First-principles data

HfSn4Se10 (P-3m1) by TASK → hole conductivity effective mass (directional harmonic mean) 0.936 m_0
Fe6MnPdB4 (Amm2) by PET-OMat-S (machine-learned potential) → transverse sound velocity vt of the polycrystalline aggregate 3.623 km s⁻¹, θD^el 566.5 K
GePbC3 (R-3m) by rev-vdW-DF2 → frequency of the lowest Γ-point optical mode (negative values denote imaginary frequencies) -105.4 cm^-1
TiW2C2 (Immm) by PBEsol → E_form -0.4 eV/atom
BaPdO3 (P6_3mc) by SevenNet-0 (machine-learned potential) → frequency of the lowest Γ-point optical mode (negative values denote imaginary frequencies) 57.44 cm^-1
VW (Pm-3m) by OFR2 → volume per atom 14 Å^3/atom
Ba2Sb (I4/mmm), -1.5% uniaxial strain along [110] by LAK (remark: doubtful) → density of states within about 0.2 eV of the Fermi energy 0.413 states/eV per atom
Mn2Co3Al (Cmmm), +0.75% biaxial strain in the (100) plane by PBEsol → frequency of the lowest Γ-point optical mode (negative values denote imaginary frequencies) 146.8 cm^-1
RbN3 (R-3m) by r2SCAN → frequency of the lowest Γ-point optical mode (negative values denote imaginary frequencies) 121.0 cm^-1
Cu2ZnSnS4 (I-4) by PBEsol+D3(BJ) → volume per atom 19 Å^3/atom [experiment: volume = 20.02 Å³/atom (293 K, diffraction)]
Cu5AuGa2 (I4/mmm) by r2SCAN → E_form -0.1 eV/atom
CoMn (Pm-3m) by HSE06 (remark: doubtful; without LO-TO splitting) → highest optical phonon frequency at Γ 249 cm^-1